When the Cd_Cu defect in beta-CuI [No. 186] (1 in 18) is calculated with PBEsol, the lattice constant a is 4.222 angstrom, the unit-cell edge length c is 6.995 angstrom, the ⟨d⟩ from the doped site to its 4 NNs is 2.960 angstrom and the relative change in volume per atom is 2.777 %.
When the (010) surface of TiO2 [Pnma] (7.5 Å film) is calculated with r2SCAN, the theoretical minimum vertical band gap is 3.674 eV. When bulk TiO2 (anatase, I41/amd) is measured, the smallest direct gap is 3.98 eV (experiment quoted from earlier work).
We ran r2SCAN on the Pb_In defect in tetragonal TlInTe₂ [No. 140] (12.5% Pb) and found that its lattice constant a is 8.649 angstrom, its unit-cell edge length c is 7.333 angstrom, its ⟨d⟩ from the doped site to its 4 NNs is 3.015 angstrom and its relative change in volume per atom is 0.507 %.
When GaInO₃ [No. 161] is calculated with PBE, the cell volume per atom is 11.5 A^3/atom. Experimentally, GaInO3 (P63/mmc) has a volume of 11.42 Å³/atom (diffraction).
When an ultrathin sheet of FeCl₂ [No. 166] (2 layers) is calculated with rev-vdW-DF2, the cleavage energy is 0.24 J/m2.
We ran revPBE on the (110) facet of TiRhCoAl [No. 99] (8.5 Å film) and found that its theoretical electronic band gap is 0.00 eV.
When Ge₂AsP [No. 8] is calculated with MACE-MPA-0+D3(BJ) (machine-learned potential), the cell volume per atom is 21.9 A^3/atom.
We ran r2SCAN on the (001) facet of marcasite FeTe₂ (3.9 Å film) (remark: doubtful) and found that its work function Φ is 4.80 eV.
We ran r2SCAN on a sheet of SnO2 and found that its electron affinity χ is 5.35 eV.
We ran LDA on Sb₂Se₃ [No. 62] and found that its theoretical electronic band gap is 0.75 eV. As measured, it has a band gap of 1.2 eV (orthorhombic).
When ZrSnTe₄ [No. 12] is calculated with rVV10, the ΔE_f is -0.44 eV/atom.
We ran rev-vdW-DF2 on W₂S₃Se [No. 6] and found that its cell volume per atom is 18.7 A^3/atom.
We ran SCAN on a neutral H interstitial in HfZr3O8 [I-42m] (24-atom cell, from the pure elements) (remark: doubtful: it includes the strain energy of another functional's geometry) and found that its defect formation enthalpy ΔH_f is 2.85 eV.
When the (110) surface of MnPdNiAl [P4mm] (8.3 Å film) is calculated with PBE, the net magnetic moment μ is 1.10 μ_B/atom.
When the (010) facet of YSc₂In₂N₅ [No. 71] (9.3 Å film) is calculated with SevenNet-0 (machine-learned potential), the surface energy is 0.84 J/m2.
When the (11-20) surface of InGa2Al2As5 [R3m] (6.1 Å film) is calculated with PBEsol, the mean NN distance is 2.464 angstrom, the separation of the film's two opposite outermost atomic planes is 4.880 angstrom and the minimum distance between any two atoms is 2.428 angstrom.